First-principles data

When beta-triniobium octabromide is calculated with PBE+D3(BJ), the cell length a is 7.054 angstrom, the c-axis lattice parameter is 38.53 angstrom, the D_calc is 5.507 g/cm³, the nearest-neighbor distance averaged over all atoms is 2.619 angstrom, the minimum first-shell coordination distance d_min of Nb is 2.563 angstrom and the largest Nb–ligand distance in the first coordination shell is 2.863 angstrom. As measured, Nb3Br8 (R-3m) has a = 7.08, c = 38.975 Å (β) and a density of 5.404 g/cm³ (β, X-ray density).
We ran DFT (r2SCAN) on cubic perovskite calcium hafnate (Pm-3m) (under 1.5 GPa) (remark: doubtful) and found that its cell length a is 4.058 angstrom, its nearest-neighbor distance averaged over all atoms is 2.197 angstrom and its average of the 6 shortest interatomic distances from the Hf site is 2.029 angstrom.
When monoclinic Ta₃VO₁₀ (Pm) (under 5 GPa) is calculated with DFT (PBEsol), the cell length a is 3.849 angstrom, the b-axis lattice constant is 3.758 angstrom, the c-axis lattice parameter is 12.62 angstrom, the D_calc is 6.857 g/cm³, the nearest-neighbor distance averaged over all atoms is 1.852 angstrom and the minimum first-shell coordination distance d_min of V is 1.607 angstrom.
We ran PBE+D3(BJ) on trigonal W₃MoS₇Se (P3m1) (uniaxial [1-100] strain of -1.5%) and found that its cell length a is 3.134 angstrom, its c-axis lattice parameter is 24.45 angstrom, its D_calc is 7.522 g/cm³, its nearest-neighbor distance averaged over all atoms is 2.405 angstrom, its minimum first-shell coordination distance d_min of S is 2.383 angstrom and its largest S–ligand distance in the first coordination shell is 2.411 angstrom.
We ran DFT (PBE) on BaPd3NiC (Pnma) and found that its cell length a is 6.241 angstrom, its b-axis lattice constant is 5.643 angstrom and its c-axis lattice parameter is 11.39 angstrom.
When rhombohedral GaAl₃O₆ (R-3) (-1% biaxial strain parallel to (0001)) is calculated with DFT (PBE), the cell length a is 4.879 angstrom, the c-axis lattice parameter is 13.74 angstrom, the D_calc is 4.337 g/cm³, the nearest-neighbor distance averaged over all atoms is 1.868 angstrom, the minimum first-shell coordination distance d_min of Al is 1.843 angstrom and the largest Al–ligand distance in the first coordination shell is 2.019 angstrom.
We ran DFT (PBEsol) on chalcopyrite BeSnAs₂ (uniaxial [110] strain of -0.5%) and found that its cell length a is 5.566 angstrom, its c-axis lattice parameter is 11.27 angstrom, its D_calc is 5.279 g/cm³, its nearest-neighbor distance averaged over all atoms is 2.342 angstrom, its minimum first-shell coordination distance d_min of As is 2.252 angstrom and its largest As–ligand distance in the first coordination shell is 2.256 angstrom.
We ran DFT (PBEsol) on tetragonal Sc₂PCl₃ (P4/mmm) (uniaxial [110] strain of +1.5%) and found that its cell length a is 5.178 angstrom, its c-axis lattice parameter is 4.934 angstrom, its D_calc is 2.853 g/cm³, its nearest-neighbor distance averaged over all atoms is 2.508 angstrom, its minimum first-shell coordination distance d_min of Cl is 2.467 angstrom and its largest Cl–ligand distance in the first coordination shell is 2.589 angstrom.
We ran DFT (PBE) on rhombohedral KCuBrI (R3m) (under 1.5 GPa) and found that its cell length a is 4.342 angstrom, its c-axis lattice parameter is 21.65 angstrom, its D_calc is 4.362 g/cm³, its nearest-neighbor distance averaged over all atoms is 2.877 angstrom and its average of the 6 shortest interatomic distances from the Cu site is 2.930 angstrom.
When tetragonal LaPdInO₄ (I4mm) is calculated with DFT (PBE), the cell length a is 3.990 angstrom, the c-axis lattice parameter is 12.16 angstrom, the D_calc is 7.274 g/cm³ and the nearest-neighbor distance averaged over all atoms is 2.170 angstrom.
We ran DFT (PBEsol) on monoclinic Ga₂Al₂PSb₃ (Pm) and found that its cell length a is 6.932 angstrom, its b-axis lattice constant is 4.211 angstrom, its c-axis lattice parameter is 7.297 angstrom, its D_calc is 4.597 g/cm³, its nearest-neighbor distance averaged over all atoms is 2.519 angstrom and its interaxial angle β in the conventional cell is 90.07 degrees.
We ran DFT (r2SCAN) on rhombohedral Ta₂Nb₃N₅ (R-3m) (under 5 GPa) and found that its cell length a is 3.104 angstrom, its c-axis lattice parameter is 38.01 angstrom, its D_calc is 11.16 g/cm³, its nearest-neighbor distance averaged over all atoms is 2.182 angstrom, its minimum first-shell coordination distance d_min of N is 2.156 angstrom and its largest N–ligand distance in the first coordination shell is 2.230 angstrom.
When Nd2Ni5B4 (C2/m) is calculated with DFT (PBE), the cell length a is 9.791 angstrom, the b-axis lattice constant is 5.100 angstrom, the c-axis lattice parameter is 6.776 angstrom and the interaxial angle β in the conventional cell is 125.8 degrees. As measured, it has a = 9.783, b = 5.097 Å (diffraction, on the paper's own axes).
When TiMo3N4 (P-3m1) is calculated with DFT (LDA), the cell length a is 2.811 angstrom, the c-axis lattice parameter is 11.10 angstrom, the D_calc is 8.568 g/cm³, the nearest-neighbor distance averaged over all atoms is 2.123 angstrom, the minimum first-shell coordination distance d_min of Ti is 2.143 angstrom and the largest Ti–ligand distance in the first coordination shell is 2.143 angstrom.
When a free-standing 2D crystal of SnCuO₂ is calculated with DFT (PBE), the cell length a is 3.844 angstrom, the nearest-neighbor distance averaged over all atoms is 2.031 angstrom, the height difference Δz between the highest and lowest atoms is 1.542 angstrom, the minimum first-shell coordination distance d_min of O is 1.956 angstrom and the largest O–ligand distance in the first coordination shell is 1.956 angstrom.
When monoclinic Sr₂RuSnO₆ (C2/m) (-1% biaxial strain parallel to (100)) is calculated with DFT (PBE), the cell length a is 9.874 angstrom, the b-axis lattice constant is 5.627 angstrom, the c-axis lattice parameter is 5.713 angstrom, the D_calc is 6.258 g/cm³, the nearest-neighbor distance averaged over all atoms is 2.110 angstrom and the minimum first-shell coordination distance d_min of O is 1.998 angstrom.
We ran DFT (r2SCAN) on cubic La₂TiCoO₆ (Fm-3m) (under 4 GPa) and found that its cell length a is 7.770 angstrom, its D_calc is 6.804 g/cm³, its nearest-neighbor distance averaged over all atoms is 2.088 angstrom, its minimum first-shell coordination distance d_min of Co is 1.969 angstrom, its largest Co–ligand distance in the first coordination shell is 1.969 angstrom and its volume change is -2.003 %.
We ran DFT (PBEsol) on TiSiC2 (R3m) and found that its cell length a is 3.169 angstrom, its c-axis lattice parameter is 15.99 angstrom, its D_calc is 3.582 g/cm³, its nearest-neighbor distance averaged over all atoms is 1.927 angstrom, its minimum first-shell coordination distance d_min of Ti is 1.990 angstrom and its largest Ti–ligand distance in the first coordination shell is 2.068 angstrom.
We ran DFT (r2SCAN) on trigonal Ti₂AgCu₃ (P3m1) and found that its cell length a is 2.731 angstrom, its c-axis lattice parameter is 13.34 angstrom, its D_calc is 7.597 g/cm³ and its nearest-neighbor distance averaged over all atoms is 2.655 angstrom.
We ran DFT (PBE) on Mn2FeCo (P4mm) (-1.5% biaxial strain in the (110) plane) and found that its cell length a is 2.807 angstrom, its c-axis lattice parameter is 5.692 angstrom, its D_calc is 8.319 g/cm³, its nearest-neighbor distance averaged over all atoms is 2.405 angstrom, its minimum first-shell coordination distance d_min of Mn is 2.408 angstrom and its largest Mn–ligand distance in the first coordination shell is 2.489 angstrom.
We ran rev-vdW-DF2 on orthorhombic SnGeO₂ (Cmc2₁) (under 3 GPa) and found that its cell length a is 4.605 angstrom, its b-axis lattice constant is 4.827 angstrom, its c-axis lattice parameter is 10.93 angstrom, its D_calc is 6.106 g/cm³, its nearest-neighbor distance averaged over all atoms is 1.989 angstrom and its minimum first-shell coordination distance d_min of Sn is 2.161 angstrom.
We ran DFT (LDA) on Ba3SrTa2O9 (P-3m1) and found that its cell length a is 5.873 angstrom, its c-axis lattice parameter is 7.522 angstrom, its D_calc is 7.432 g/cm³, its nearest-neighbor distance averaged over all atoms is 2.161 angstrom, its minimum first-shell coordination distance d_min of O is 1.897 angstrom and its largest O–ligand distance in the first coordination shell is 2.095 angstrom. In experiments on Ba3SrTa2O9 (P-3m1), a = 5.95, c = 7.47 Å (powder).
We ran rev-vdW-DF2 on GeTiO3 (R-3) (-2% biaxial strain in the (0001) plane) and found that its cell length a is 4.910 angstrom, its D_calc is 4.050 g/cm³, its nearest-neighbor distance averaged over all atoms is 1.911 angstrom, its minimum first-shell coordination distance d_min of O is 1.899 angstrom and its largest O–ligand distance in the first coordination shell is 2.010 angstrom.
We ran rev-vdW-DF2 on orthorhombic AlBN₂ (Pmma) (under 4.5 GPa) and found that its cell length a is 6.123 angstrom, its b-axis lattice constant is 2.726 angstrom, its c-axis lattice parameter is 5.010 angstrom, its D_calc is 2.614 g/cm³, its nearest-neighbor distance averaged over all atoms is 1.536 angstrom and its minimum first-shell coordination distance d_min of N is 1.434 angstrom.
We ran DFT (PBEsol) on tetragonal Cd₅S₂Se₂Te (I-4m2) (uniaxial [001] strain of -1.5%) and found that its cell length a is 4.328 angstrom, its c-axis lattice parameter is 29.58 angstrom, its D_calc is 5.463 g/cm³, its nearest-neighbor distance averaged over all atoms is 2.601 angstrom, its minimum first-shell coordination distance d_min of Se is 2.631 angstrom and its largest Se–ligand distance in the first coordination shell is 2.634 angstrom.
When CuBiSbCl (R3m) (at 1 GPa) is calculated with DFT (PBE), the cell length a is 4.069 angstrom, the c-axis lattice parameter is 25.45 angstrom, the D_calc is 5.866 g/cm³, the nearest-neighbor distance averaged over all atoms is 2.581 angstrom and the d_avg (Sb site to first-shell neighbours) is 2.557 angstrom.
We ran DFT (PBE) on InBN2 (P3m1) and found that its cell length a is 3.082 angstrom, its c-axis lattice parameter is 5.222 angstrom, its D_calc is 5.940 g/cm³ and its nearest-neighbor distance averaged over all atoms is 1.714 angstrom.
When trigonal SnPt₂Se₆ (P-3m1) is calculated with PBE+D3(BJ), the cell length a is 3.796 angstrom, the c-axis lattice parameter is 15.60 angstrom, the D_calc is 8.382 g/cm³, the nearest-neighbor distance averaged over all atoms is 2.594 angstrom, the minimum first-shell coordination distance d_min of Pt is 2.527 angstrom and the largest Pt–ligand distance in the first coordination shell is 2.535 angstrom.
We ran DFT (LDA) on tetragonal Cd₆ZnS₇ (I-4m2) (-1% biaxial strain parallel to (110)) and found that its cell length a is 4.033 angstrom, its c-axis lattice parameter is 39.76 angstrom, its D_calc is 4.954 g/cm³, its nearest-neighbor distance averaged over all atoms is 2.456 angstrom, its minimum first-shell coordination distance d_min of Cd is 2.489 angstrom and its largest Cd–ligand distance in the first coordination shell is 2.492 angstrom.
When monoclinic Se₂S (C2) (-3% biaxial strain parallel to (001)) is calculated with PBE+D3(BJ), the cell length a is 6.688 angstrom, the b-axis lattice constant is 4.114 angstrom, the c-axis lattice parameter is 4.975 angstrom, the D_calc is 4.611 g/cm³, the nearest-neighbor distance averaged over all atoms is 2.280 angstrom and the minimum first-shell coordination distance d_min of Se is 2.280 angstrom.
When rutile titania (-2% biaxial strain parallel to (001)) is calculated with DFT (PBEsol), the cell length a is 4.502 angstrom, the c-axis lattice parameter is 2.985 angstrom, the D_calc is 4.384 g/cm³, the nearest-neighbor distance averaged over all atoms is 1.935 angstrom, the minimum first-shell coordination distance d_min of O is 1.935 angstrom and the largest O–ligand distance in the first coordination shell is 1.946 angstrom. Experimentally, unstrained TiO2 (rutile, P42/mnm) has a = 4.593 Å and a density of 4.26 g/cm³ (white pigment).
When tetragonal Ta₃BC₂ (I4/mmm) (under 16 GPa) is calculated with DFT (PBE), the cell length a is 3.142 angstrom, the c-axis lattice parameter is 13.35 angstrom, the D_calc is 14.56 g/cm³, the nearest-neighbor distance averaged over all atoms is 2.209 angstrom and the average of the 6 shortest interatomic distances from the Ta site is 2.223 angstrom.